{"compound": "MnNiZn2", "space_group": "P4/mmm", "system": "(110) surface, 7.4 Å film", "method": "DFT (PBEsol)", "calculated VBM–CBM gap [eV]": 0.00}
{"compound": "Ti", "system": "(111) film, about 14 Å thick", "method": "DFT (LDA)", "calculated VBM–CBM gap [eV]": 0.00}
{"compound": "(100) ZrPtGe₂ surface", "space_group": "Pmn2₁, #31", "system": "8.1 Å film", "method": "DFT (LDA)", "calculated VBM–CBM gap [eV]": 0.00}
{"compound": "InSb", "system": "thin (110)-oriented layer, about 9 Å thick, with As for the outermost Sb", "method": "HSE06@PBE", "calculated VBM–CBM gap [eV]": 0.95}
{"compound": "PtPd₃Ge₂Si₂", "space_group": "Pm, #6", "method": "SCAN", "calculated VBM–CBM gap [eV]": 0.00}
{"compound": "TaSb2", "space_group": "C2/m", "system": "(001) surface, 21.4 Å film", "method": "DFT (PBEsol)", "calculated VBM–CBM gap [eV]": 0.00, "experimental value": "bulk TaSb2 (C2/m): band gap = 0 eV (a metal, no gap)"}
{"compound": "(112̄0) CdHgSTe surface", "space_group": "R3m, #160", "system": "8.7 Å film", "method": "hybrid DFT (HSE06)", "calculated VBM–CBM gap [eV]": 1.70}
{"compound": "InS", "system": "2D sheet", "method": "hybrid DFT (HSE06)", "calculated VBM–CBM gap [eV]": 2.60}